Task: estimate the HSE result for Ca$_{2}$Pd$_{6}$Ga (C2/m) (under uniaxial strain of +2% in the [100] direction).
Answer: calculated bandgap 0.0 eV

Task: estimate the SCAN result for Ir$_{7}$In (Fm$\bar{3}$m).
Answer: calculated bandgap 0.0 eV

Q: What does HSE give for LiZrNiIn (F$\bar{4}$3m)?
A: The calculated bandgap is 0.8 eV.

Task: estimate the HSE result for NaYPo$_{2}$ (R$\bar{3}$m).
Answer: calculated bandgap 1.5 eV

Q: What does GGA-PBEsol give for Ta$_{3}$Pt$_{3}$Cu$_{4}$ (P3m1)?
A: The calculated bandgap is 0.0 eV.

Q: What does r2SCAN+D3(BJ) give for ordered Ga$_{0.75}$Al$_{0.25}$Se$_{0.625}$S$_{0.375}$ (P3m1) (under biaxial strain of -1.5% in the (0001) plane)?
A: The calculated bandgap is 1.4 eV.

Q: What does DFT-LDA give for Sc$_{8}$AsP$_{3}$Se$_{4}$ (R$\bar{3}$m)?
A: The calculated bandgap is 0.0 eV.

Task: estimate the revM06 result for Bi$_{3}$SbV$_{4}$O$_{16}$ (P2).
Answer: calculated bandgap 4.9 eV

Q: What does vdW-DF-C09 give for HfTiVS$_{6}$ (P3m1)?
A: The calculated bandgap is 0.0 eV.

Q: What does GGA-PBEsol give for La$_{2}$Rh$_{3}$Ag (R$\bar{3}$m)?
A: The calculated bandgap is 0.0 eV.

Q: What does PBEsol+DMFT give for Fe$_{3}$Sn$_{4}$ (C2/m) (at 3 GPa)?
A: The calculated bandgap is 0.0 eV.

Q: What does GGA-PBEsol give for Ce$_{2}$PdIn$_{8}$ (P4/mmm) (at 1 GPa)?
A: The calculated bandgap is 0.0 eV.
Experimentally, Ce2PdIn8 (P4/mmm) at ambient pressure has a band gap of 0 eV (a metal, no gap).

Task: estimate the PBEsol+U+SOC result for LaCu2As2 (P-3m1).
Answer: calculated bandgap 0.0 eV

Task: estimate the GGA-PBEsol result for CdGaAsSe (R3m) (remark: doubtful: the gap is so narrow that the bands may be crossed or inverted).
Answer: calculated bandgap 0.1 eV

Task: estimate the SCAN result for MgAl$_{3}$ (I4/mmm) (using the VAl$_{3}$ cell parameters).
Answer: calculated bandgap 0.0 eV

Q: What does DFT-LDA give for SrNb$_{2}$O$_{6}$ (P$\bar{3}$1m) (at 7.5 GPa)?
A: The calculated bandgap is 3.7 eV.
As measured, SrNb2O6 (P21/c) at ambient pressure has a band gap of 4.18 eV (powder, UV-vis diffuse reflectance absorption edge).